PET-OMat-S (machine-learned potential) predicts that TaWSi4 [#123] has an average volume per atom of 14.2 Å^3/atom.

SevenNet-0 (machine-learned potential) predicts that MgYbGa4 [P-6m2] has an average volume per atom of 19.8 Å^3/atom.

PET-MAD-S 1.6 (machine-learned potential) gives Mg3Y3Pd2Au [#189] an average volume per atom of 22.1 Å^3/atom.

PBEsol gives Hg2Zn3SeS2Te2 [Cm] an average volume per atom of 25.5 Å^3/atom.

PET-OMAD-S+D3(BJ) (machine-learned potential) predicts that Pd2Se3 [#63] has an average volume per atom of 20.4 Å^3/atom.

OFR2 predicts that Ni2Si [P-62m] has an average volume per atom of 10.6 Å^3/atom. Experimentally, Ni2Si (P63/mmc) has a volume of 10.22 Å³/atom (diffraction).

LDA predicts that Rb3Ag3As2 [#166] has an average volume per atom of 27.3 Å^3/atom.

PET-MAD-S 1.6 (machine-learned potential) gives PbVO3Cl [Pnma] an average volume per atom of 16.1 Å^3/atom.

HSE06 gives Al4PAsSb2 [#38] an average volume per atom of 25.3 Å^3/atom.

PBEsol predicts that V6Ni3Pt [#38] has an average volume per atom of 12.3 Å^3/atom.

MACE-MPA-0 (machine-learned potential) predicts that ScCoCuIn [#216] has an average volume per atom of 15.7 Å^3/atom.

HSE06 gives LaPtPd4 [#65] an average volume per atom of 18.5 Å^3/atom.

r²SCAN gives Sc4AgZn [#123] an average volume per atom of 21.4 Å^3/atom.

r2SCAN+D3(BJ) gives MgCd4S3Se2 [#160] an average volume per atom of 25.8 Å^3/atom.

EAM (force field) predicts that W5Mo [#12] has an average volume per atom of 15.9 Å^3/atom.

PBEsol predicts that CuIn5 [I4/mcm] has an average volume per atom of 22.8 Å^3/atom.